Calculated properties

Formula	Symmetry	System	Theory	Result	experiment
LiAlS₂	P4₁2₁2, no. 92	-	HSE06	calculated band-gap energy 4.84 eV	-
BaSr₂Bi₂	P3̄m1, no. 164	temperature: 300	Boltzmann equation in PET-MAD, on a structure that the potential relaxed and DFT didn't	off-diagonal share of the lattice thermal conductivity at 300 K in an MLIP-based BTE calculation 3 %; fractional four-phonon scattering rate Γ4/Γ_tot of heat-carrying phonons at 300 K from the Boltzmann transport equation (BTE) using an ML interatomic potential 11 %; phonon MFP at 50% of cumulative κL at 300 K from the Boltzmann transport equation with an MLIP 20.9 nm	-
RbBiF₆	P4₂/m, no. 84	-	PBE0	average volume per atom 20.2 Å³/atom	RbBiF6 (R-3): volume = 16.93 Å³/atom (diffraction)
Eu2InTaO6	P21/c	-	r2SCAN	crystal density 8.68 g/cc; E_coh 6.12 eV atom⁻¹	-